Calculated properties

Crystal & Symmetry & Case & experiment & Theory & Remark & Result \\
\hline
delta3-molybdenum mononitride & - & S_N center (site 2 of 2), 12.5% S & - & GGA-PBEsol & - & cell length a 5.769 Å; length of lattice vector c 5.750 Å; mean dopant–neighbour distance over the 6 closest atoms 2.327 Å; relative change in volume per atom 5.693 % \\
HfZrSn4S8Se4 & P1 & neutral S vacancy (site 8 of 8), 36-atom cell & - & HSE & - & calculated largest E_g near the Fermi energy 1.139 eV; calculated E_gap (HOMO-LUMO) 1.139 eV \\
antimony phosphate & P2₁/m & 2D slab, 1 layer & - & r²SCAN+D3(BJ) & - & energy of cleavage 0.5 J m-2 \\
MoVSe₄ & P6̄m2 & Cr_Mo center, 1 in 4 & - & PBE+D3(BJ) & - & cell length a 3.273 Å; length of lattice vector c 12.48 Å; mean dopant–neighbour distance over the 6 closest atoms 2.452 Å; relative change in volume per atom -0.953 % \\
Zn₂SO & P4/mmm & - & - & revPBE & - & B_0 108 GPa \\
NaBiSSe & R3m & (112̄0) surface, 4.1 Å film & - & r²SCAN+D4 & - & E_vac − E_VBM 5.0 eV \\
rhombohedral germanium selenide & R3m & 2D slab, 2 layers & GeSe (Pnma): electron affinity = 4.27 eV (ionisation energy less the band gap) & rev-vdW-DF2 & doubtful & EA 4.8 eV \\
ordered Ge₁.₅Si₁.₅N₄ & R3 & - & - & PBE0 & - & calculated largest E_g near the Fermi energy 5.159 eV; calculated E_gap (HOMO-LUMO) 5.159 eV \\
WZ gallium arsenide & - & (112̄0) surface, 4.0 Å film & GaAs (phase not stated): ionisation energy = 5.47 eV (photothreshold) & PW91 & - & E_vac − E_VBM 5.5 eV \\
W2SSe3 & Pmn21 & sheet, 2 layers & - & PBE+D3(BJ) & - & energy of cleavage 0.6 J m-2 \\
ZnSnTe₂ & P4/mmm & - & - & GGA-PBEsol & doubtful & electronic DOS in a window of about ±0.4 eV centered on the Fermi energy 0.291 states/eV per atom \\
BSbO₄ & I4̄ & - & - & HSE & - & calculated largest E_g near the Fermi energy 4.619 eV; calculated E_gap (HOMO-LUMO) 4.619 eV \\
ScZnAlO₄ & R3m & - & - & GGA-PBEsol & - & G_Hill 70.53 GPa; Hill-averaged Young's modulus 187.8 GPa; elastic stiffness constant C11 284.7 GPa; elastic stiffness constant C12 138.5 GPa; elastic stiffness constant C13 130.1 GPa \\
silver & - & neutral V_Ag center, 27-atom cell, from the pure elements & Ag (Fm-3m): vacancy formation energy = 1.1 eV (average of experimental values) & rev-vdW-DF2 & doubtful: it includes the strain energy of another functional's geometry & energy of formation 1.0 eV \\
titanium diantimonide & - & (101) thin film, about 11 Å thick, with Al for the outermost Sb & - & GGA-PBE & - & work function Φ 3.8 eV \\
FeCoPt₂ & Pmmm & (110) surface, 8.8 Å film & - & PET-OMat-S (machine-learned potential) & - & E_surf 1.7 J m-2 \\